Simulation summary

PBEsol run on ScInBN3 (space group P3m1) finished: volume per atom = 9.7 Å3/atom
SevenNet-0 (machine-learned potential) run on O6 Sn3 Zr1 (space group P4/mmm) finished: volume per atom = 14.3 Å3/atom
r2SCAN run on beta-GaN finished: hole effective mass (harmonic mean over directions) = 0.380 m_0 [observed: GaN (hexagonal, P63mc): hole mass = 0.6 m_e (298 K)]
PBE run on In3 Ru1 (space group P4₂/mnm), (001) biaxial strain, ε∥ = +3.6%, ε⊥ = 0 finished: computed lowest direct bandgap = 0.614 eV
LAK run on calcite CaCO₃ finished: electron effective mass = 1.62 m_0
PBEsol run on Hf1 Re1 S2 Se2, 2D sheet, fixed MoReS₂Se₂ cell (remark: doubtful) finished: work function φ = 5.58 eV
PET-OMat-S+D3(BJ) (machine-learned potential) run on O2 Ti1 (space group P3₂21), -0.75% isotropic strain within the (0001) plane finished: volume per atom = 17.0 Å3/atom [observed: unstrained O2 Ti1 (P42/mnm): volume = 10.40 Å³/atom (diffraction)]
PBE run on ordered Si₀.₅Ge₀.₅ (space group P6₃/mmc) finished: crystallographic density Dx = 4.553 g/cm³, avg. NN distance rNN = 2.640 Å, lattice parameter along the a axis = 3.787 Å, c-axis length = 5.914 Å, shortest Si nearest-neighbor distance = 2.640 Å
PBEsol run on ordered Sn₀.₅Ge₁.₅SiN₄ (space group Pm) (remark: doubtful) finished: ΔHf = -0.45 eV per atom
rVV10 run on Au3 Co2 In3 (space group P3m1), uniaxially strained by +1.5% along [0001] finished: mean lateral strain ε_lat = -0.790 %
PBE run on ordered In₀.₅Al₀.₅ (space group R3̄m), at a pressure of 8 GPa finished: density of states within about 0.2 eV of the Fermi energy = 0.400 states/eV per atom, average Fermi velocity = 14.29 10⁵ m/s
MACE-MPA-0+D3(BJ) (machine-learned potential) run on Al3 As1 P2 (space group P3m1) (remark: without LO-TO splitting) finished: maximum zone-center phonon frequency (no LO-TO splitting) = 444 cm⁻¹
MACE-MPA-0 (machine-learned potential) run on Cd1 Li2 Nb2 O7 (space group I4/mmm) (remark: without LO-TO splitting) finished: maximum zone-center phonon frequency (no LO-TO splitting) = 746 cm⁻¹
TPSS run on alpha-cristobalite SiO₂ finished: computed band-gap energy = 6.02 eV [observed: SiO2 (quartz, P3121): band gap = 9.0 eV (approximate)]
SevenNet-l3i5 (machine-learned potential) run on Ni1 Pd2 Pt1 Si4 (space group Pm) finished: ΔHf = -0.55 eV per atom
GFN1-xTB (tight binding) run on GeSi3C4 (space group P3m1), +0.75% biaxial strain in the (0001) plane finished: volume per atom = 11.7 Å3/atom
r2SCAN+SOC run on ScRuCd2 (space group Fm-3m) finished: volume per atom = 18.2 Å3/atom
PBE run on ordered Cd₀.₂₅Mg₀.₂₅Zn₀.₅Se (space group P4̄2m) (remark: doubtful) finished: mean electronic dielectric constant ε∞ = 6.666, long-wavelength refractive index n∞ averaged over polarisation directions = 2.582
Stillinger-Weber (force field) run on ordered HgS₀.₆₂₅Se₀.₃₇₅ (space group P3m1) (remark: without LO-TO splitting) finished: maximum zone-center phonon frequency (no LO-TO splitting) = 343 cm⁻¹
PBE run on Ta3Mn3Sb2 (space group Pmm2) finished: density of states within about 0.2 eV of the Fermi energy = 0.637 states/eV per atom, near-EF spin polarization = 30.46 %, highest spin moment of any atom = 2.375 μ_B
r2SCAN run on Cu1 Ge1 O2 (space group P4/nmm) finished: volume per atom = 14.0 Å3/atom
PET-OMat-S (machine-learned potential) run on Hf2 Nb1 O8 Zr1 (space group Pmm2) finished: volume per atom = 11.2 Å3/atom
PBEsol run on Pt2Se3S, sheet finished: lattice parameter along the a axis = 7.305 Å, avg. NN distance rNN = 2.444 Å, geometric thickness (center to center of the outermost atoms) = 2.672 Å
PBE run on O6 Pb1 Sr1 Ti2 (space group Pmm2) finished: computed lowest direct bandgap = 2.137 eV